Simulation summary

[r2SCAN] NaZnSnSb (P212121), (031) surface (remark: perhaps lowered by a distortion): surface energy per unit area = 0.47 J/m2
[r2SCAN+rVV10] CsKMg2H2F4 (I4/mmm): enthalpy of formation = -2.46 eV per atom
[r2SCAN] sillimanite (Al2SiO5): elastic shear modulus = 94 GPa, Young's modulus = 239 GPa; vs observed: shear modulus 92.86 GPa (sillimanite, single crystal, 298 K, Hill average from single-crystal elastic constants, Brillouin scattering), Young's modulus 235.9 GPa (sillimanite)
[r2SCAN] Cs4PrDy2BiSeS7 (Cm): enthalpy of formation = -1.81 eV per atom
[PBEsol] Tl2In2GaPb5 (P4/mmm): B0 = 45 GPa
[r2SCAN+U+rVV10] V3BrCl2F6 (C2/m): net spin moment = 0.00 μB/atom
[isotropic Eliashberg theory in r2SCAN] ScNi2Si (P6_3/mmc): isotropic Eliashberg Tc = 0.0 K
[r2SCAN] MgAl2GeN4 (Cmc21): enthalpy of formation = -1.15 eV per atom
[r2SCAN] CaTaN2 (R-3m): enthalpy of formation = -1.43 eV per atom; vs observed: formation enthalpy -643.7 kJ/mol (powder, high-temperature oxide melt drop solution calorimetry)
[r2SCAN] CrCoGa2 (P2_1/c): net spin moment = 0.00 μB/atom
[PBEsol] (211)-oriented TiMoRu2 surface (Fm-3m): work function = 4.26 eV
[HSE06+D3] In2GeS (I-42d): atomic volume = 26.7 Å³/atom